Hf2Ti3CN4 (space group I4mm) ((110) biaxial strain, ε = -1%) was studied in GGA-PBEsol, where its volume equals 10.2 Å³/atom. Within GGA-PBEsol, namansilite (NaMnSi2O6) (non-spin-polarized) is found to have an energy relative to the ferromagnetic start of 1375 meV per Mn atom. Within r²SCAN, ZnHgV2O7 (space group C2) (C2-ordered, unlike-pair fraction 33%) is found to have a formation energy of -1.99 eV/atom. Within GAM, MgBe2Zn2S5 (space group R3m) ((10-10) biaxial strain, ε = -2%) is found to have a hole mass (harmonic mean over directions) of 0.648 m_e, an energy relative to the unstrained cell of 6.967 meV/atom and a mean in-plane stress, positive in tension of -2.925 GPa. Within GGA-PBEsol, TiIr2Ga (space group Fm-3m) is found to have a density of states within about 0.2 eV of the Fermi level of 1.307 states/eV per atom and a mean Fermi velocity of 1.848 10⁵ m/s. Within LAK, Mg5Au3 (space group Cmmm) is found to have a theoretical band gap of 0.00 eV. Within r²SCAN, Sn2Cd6S7Se (space group P3m1) is found to have a density of 4.541 g/cm³, a mean distance to the nearest neighbour of 2.581 Å, a lattice constant a of 4.200 Å, a lattice constant c of 29.09 Å and a mean distance from the Sn site to its 4 nearest neighbours of 2.829 Å. Within DD-r2SCANH, PbO (space group P63mc) is found to have a theoretical smallest direct gap of 3.192 eV. In the lab, PbO (P4/nmm) shows a smallest direct gap of 2.84 eV (300 K, optical absorption). Pb5CdTe6 (space group P-3m1) (under 2 GPa pressure) was studied in HSE, where its volume equals 32.0 Å³/atom. Nb3Mn5Co3Zn (space group P3m1) was studied in optB88-vdW, where its density of states within about 0.4 eV of the Fermi level equals 1.188 states/eV per atom, its spin polarisation near the Fermi level equals -3.11 % and its largest spin moment on one atom equals 0.671 μB. Within r2SCAN+D3(BJ), As2Se3 (space group P-3m1) is found to have a lattice constant a of 3.755 Å, a lattice constant c of 9.509 Å, a density of 5.532 g/cm³ and a mean distance to the nearest neighbour of 2.648 Å. In the lab, As2Se3 (amorphous) shows a density of 4.58 g/cm³ (298 K). Pt3SiGe4 (space group Pm) was studied in DFT-LDA, where its density of states within about 0.2 eV of the Fermi level equals 0.324 states/eV per atom. Hf2ZrCo4Ge2Si2 (space group Immm) was studied in HSE, where its density of states within about 0.4 eV of the Fermi level equals 0.352 states/eV per atom. HfTi3N2 (space group P4mm) was studied in GGA-PBEsol, where its formation energy equals -1.32 eV/atom. Within HSEsol, Ru3GaGe2 (space group P-6m2) is found to have a theoretical band gap of 0.00 eV. HfTi2Cr2N5 (space group R3m) was studied in GGA-PBEsol, where its net magnetic moment equals 0.41 μB/atom.